crystal  symmetry  case  theory  remark  result  observed
AlSeCl7  P1  at 2 gigapascals  r²SCAN+D3(BJ)  -  lattice constant a 6.065 Å; lattice constant b 7.891 Å; lattice constant c 9.322 Å; density 2.723 g/cm³; mean distance to the nearest neighbour 2.141 Å; shortest distance from Se to its first shell of neighbours 2.150 Å  -
La4Zr4BiPb3  I4mm  -  PET-MAD-S 1.6 (machine-learned potential)  -  formation energy -0.61 eV per atom  -
Nb2CrMn  Fm-3m  +1% uniaxial strain along [001]  SCAN+rVV10  -  volume 14.3 Å³ per atom  -
TiAuZnSi  Pmmm  -  r²SCAN  without LO-TO splitting  highest zone-center phonon frequency 326 cm⁻¹  -
D019 WCo3  -  (10-10) in-plane biaxial strain of +1.5%  HSE  -  density of states within about 0.2 eV of the Fermi level 0.410 states/eV per atom; spin polarisation near the Fermi level 57.54 %; largest spin moment on one atom 1.499 μB  -
CrVO4-type InPO4  Cmcm  -  SevenNet-l3i5 (machine-learned potential)  doubtful: it relaxed to a cell whose proportions differ from the given one's by over 8%  volume 13.8 Å³ per atom  volume = 11.75 Å³/atom (diffraction)
BaCuIn3  Pm-3m  -  GGA-PBEsol  without LO-TO splitting  highest zone-center phonon frequency 216 cm⁻¹  -
Cd2Hg2ZnSe5  Imm2  -  r²SCAN  -  density 6.489 g/cm³; mean distance to the nearest neighbour 2.606 Å; lattice constant a 4.267 Å; lattice constant b 4.271 Å; lattice constant c 30.51 Å; mean distance from the Se site to its 4 nearest neighbours 2.625 Å  -
BrF5  Cmc21  -  HSE06+D3(BJ)  -  calculated band gap 5.79 eV  -
Sc2C  R-3m  -  MS-B86bl  -  volume 18.1 Å³ per atom  -
CaCd2ZnS4  R3m  -  GGA-PBEsol  -  mean electron effective mass 0.16 electron masses  -
Ba4SiGeS4Se4  Pm  +1.5% [010] uniaxial strain, lateral dimensions fixed  HSE  -  calculated band gap 3.17 eV  -
Mg2Cd3S4Se  R3m  -  HSE  -  volume 25.0 Å³ per atom  -
HP-Bi2O3  P31c  +0.8% biaxial strain in the (10-10) plane  CHGNet 0.3.0 (machine-learned potential)  -  volume 17.1 Å³ per atom  unstrained Bi2O3 (P-421c): volume = 16.91 Å³/atom (diffraction)
Al2B3N4P  Imm2  -  GGA-PBEsol  -  bulk modulus 238 GPa  -
CoInSi  P21/m  -  WC+SOC  -  density of states within about 0.2 eV of the Fermi level 0.540 states/eV per atom  -
Ru3Zn  Pmmm  -  GGA-PBEsol  -  Poisson's ratio (Hill average) 0.303; longitudinal speed of sound in a polycrystal 6.202 km/s; transverse speed of sound in a polycrystal 3.300 km/s; elastic Debye temperature 463.3 K  -
Ag3Cu2  C2/m  -  HSE  -  formation energy 0.08 eV per atom  -
K2SnHfTe4  P2/m  -  mBEEF  -  volume 34.7 Å³ per atom  -
Ba2MgS2Br2  I4/mmm  -  r²SCAN  without LO-TO splitting  highest zone-center phonon frequency 365 cm⁻¹  -
Hf4Ru  I4/m  -  r²SCAN  -  lowest optical phonon at the zone centre (negative if imaginary) 52.43 cm⁻¹  -
InGa3AlSb5  R3m  +2% biaxial strain parallel to (0001), zero out-of-plane strain  PET-OMat-S (machine-learned potential)  without LO-TO splitting  highest zone-center phonon frequency 300 cm⁻¹  -
Pt3Ag  I4/mmm  -  GGA-PBEsol  -  resistivity at 300 K 17.6 μΩ cm  -
Cd4Zn2Se2Te3S  P1  (100) in-plane biaxial strain of -1%  MACE-MPA-0 (machine-learned potential)  without LO-TO splitting  highest zone-center phonon frequency 263 cm⁻¹  -
Y2AlSi2  Immm  (001) in-plane biaxial strain of +1%  r²SCAN  -  density of states within about 0.2 eV of the Fermi level 0.462 states/eV per atom; energy relative to the unstrained cell 2.261 meV/atom; mean in-plane stress, positive in tension 1.751 GPa  -
LaCoP  I41md  +1.6% biaxial strain in the (001) plane  r²SCAN  -  density of states within about 0.2 eV of the Fermi level 1.052 states/eV per atom; energy relative to the unstrained cell 5.361 meV/atom; mean in-plane stress, positive in tension 2.706 GPa  -
Mg2LaBiO6  R-3  -  GGA-PBEsol  -  hole mass (harmonic mean over directions) 1.932 m_e; shear modulus (Hill average) 64.93 GPa; Young's modulus (Hill average) 166.2 GPa; elastic constant C11 222.3 GPa; elastic constant C12 91.30 GPa  -
GaSBr  C2/m  -  PET-OMat-S+D3(BJ) (machine-learned potential)  -  lowest optical phonon at the zone centre (negative if imaginary) 41.67 cm⁻¹  -
Mg5CdPt4Au2  I4/mmm  at 5 gigapascals  OFR2  -  calculated band gap 0.00 eV  -
B2AsP  R3m  4/4 superlattice  GFN1-xTB (tight binding)  -  volume 12.5 Å³ per atom  -
CdAg2SnS4  I-4  -  HSE  -  formation energy -0.46 eV per atom  CdAg2SnS4 (phase not stated): formation enthalpy = -383.3 kJ/mol (298 K)
Pt2CdGa  P4/mmm  -  mBEEF  -  volume 15.6 Å³ per atom  -